Simulation summary

BLYP predicts that SrGa$_3$Si (space group I4mm) (in the unit cell of SrAl$_3$Si) (remark: doubtful) has a density of states within about 0.2 eV of the Fermi level of 0.320 states/eV per atom.
SevenNet-0 (machine-learned potential) predicts that ordered Sn$_{0.4}$Si$_{0.1}$Ge$_{0.5}$ (space group Cm) has a volume of 28.2 Å³ per atom.
HSE06 hybrid DFT gives La$_2$Ag$_6$AlGa$_3$ (space group P-6m2) (in the unit cell of Sr$_2$Ag$_6$AlGa$_3$) a computed band gap of 0.00 eV.
HSE06 hybrid DFT gives Sc$_2$RuPt (space group P4/mmm) a bulk modulus of 157 GPa.
GGA-PBEsol gives Pd$_2$Au$_2$Sn (space group I4/mmm) a density of states within about 0.2 eV of the Fermi level of 0.361 states/eV per atom, a Drude plasma energy (mean over directions) of 6.361 eV, a Drude plasma energy (in the basal plane) of 6.903 eV, a Drude plasma energy (along c) of 5.107 eV, a resistivity times mean free path, ρλ (mean over directions) of 10.60 10⁻¹⁶ Ω m² and a resistivity times mean free path, ρλ (in the basal plane) of 9.022 10⁻¹⁶ Ω m².
r2SCAN meta-GGA predicts that NbVW (space group P-3m1) ([0001], [1-100] shear strain component = +3.6%) has a mean distance to the nearest neighbour of 2.681 Å, a shortest distance from Nb to its first shell of neighbours of 2.665 Å and a longest distance from Nb to its first shell of neighbours of 3.216 Å.
GGA-PBEsol predicts that Zr$_2$ZnGa (space group P4/mmm) has a bulk modulus of 114 GPa.
GW (G0W0 from HSE06) predicts that SnGeSTe (space group R3m) (+2.4% biaxial (0001) strain at constant perpendicular cell length) has a computed band gap of 0.34 eV.
SevenNet-0+D3(BJ) (machine-learned potential) gives Ba$_2$CN$_2$Cl$_2$ (space group C2/m) an elastic Debye temperature of 195.6 K.
DD-r2SCANH gives CaMoO4 (space group P4/nbm) a computed smallest direct gap of 5.475 eV. As measured, CaMoO4 (tetragonal scheelite, I41/a) has a band gap of 4.5 eV (single crystal, optical absorption).
GGA-PBEsol gives TaMo$_5$ (space group P2/m) (under uniaxial strain of -1% in the [100] direction) (remark: doubtful: it relaxed to a cell whose proportions differ from the given one's by over 8%; without LO-TO splitting) a highest zone-center phonon frequency of 271 cm⁻¹.
HSE06+D3(BJ) predicts that Hf$_3$S$_4$Se$_2$ (space group P3m1) has an elastic constant C13 of 11.34 GPa, an elastic constant C33 of 55.92 GPa, an elastic constant C44 of 16.28 GPa and a Poisson's ratio (Hill average) of 0.208.
MACE-MPA-0 (machine-learned potential) gives RbCd$_4$P$_2$Sb (space group R-3m) (in the unit cell of RbCd$_4$P$_2$As) a lowest optical phonon at the zone centre (negative if imaginary) of 37.13 cm⁻¹.
r2SCAN meta-GGA gives KLiSnS2 (space group C2/m) (at 2 GPa) (remark: without LO-TO splitting) a highest zone-center phonon frequency of 483 cm⁻¹.
PET-OMat-S (machine-learned potential) gives Rb$_3$AuI$_4$ (space group Cmmm) (remark: doubtful: it relaxed to a cell whose proportions differ from the given one's by over 8%) a volume of 55.5 Å³ per atom.
GGA-PBEsol gives TiTa$_2$Mo$_6$ (space group P-31m) a resistivity at 300 K of 7.5 μΩ cm.
SevenNet-l3i5 (machine-learned potential) predicts that Fe2Co3Sn (space group P-3m1) has a volume of 12.8 Å³ per atom.
AM05 gives ordered Mg$_{0.25}$Cd$_{0.75}$S (space group P-43m) a volume of 24.4 Å³ per atom.
HSE06 hybrid DFT predicts that Mg$_2$SO (space group Cmmm) ([010], [100] shear strain component = +5.4%) has a computed band gap of 3.32 eV.
DFT-LDA predicts that Zn$_4$SSe$_2$Te (space group R3m) has a density of states within about 0.2 eV of the Fermi level of 0.202 states/eV per atom.
optB88-vdW predicts that Au$_3$SbSeTe$_3$ (space group R3m) has a volume of 27.8 Å³ per atom.
r2SCAN meta-GGA gives BaPtZnGa2 (space group I-4m2) a resistivity times mean free path, ρλ (along c) of 22.89 10⁻¹⁶ Ω m².
HSE06 hybrid DFT predicts that K2HfBrI5 (space group I4mm) has a computed band gap of 2.95 eV.
r2SCAN+D3(BJ) gives TeICl (space group P1) a volume of 35.4 Å³ per atom.
r2SCAN meta-GGA predicts that Cs$_2$MoBr$_6$ (space group Fm-3m) has a net magnetic moment of 0.22 μB per atom.
r2SCAN meta-GGA gives ordered Mg$_{0.2}$Zn$_{0.8}$S (space group I-4) a mean electron effective mass of 0.21 electron masses.
r2SCAN+rVV10 predicts that Pd$_3$ZnO$_6$ (space group Cmmm) (remark: doubtful: the gap is so narrow that the bands may be inverted) has a mean electron effective mass of 0.54 electron masses.
GGA-PBEsol predicts that AuCd-type MoPt has an electron-phonon coupling constant λ of 0.508 and an electrons' mean free path at 300 K of 5.456 nm.
GGA-PBEsol gives Ta$_2$HfSi$_6$ (space group C222) an elastic Debye temperature of 537.6 K.
PET-OMAD-S (machine-learned potential) gives Ag2GaBSeS3 (space group P1) a bulk modulus of 70 GPa.
r2SCAN meta-GGA gives InAl$_4$AsSb$_4$ (space group R3m) (under uniaxial strain of +0.75% in the [11-20] direction) a mean transverse strain of -0.186 %.
r2SCAN meta-GGA gives KAuCl₂ (space group No. 166) a volume of 37.5 Å³ per atom.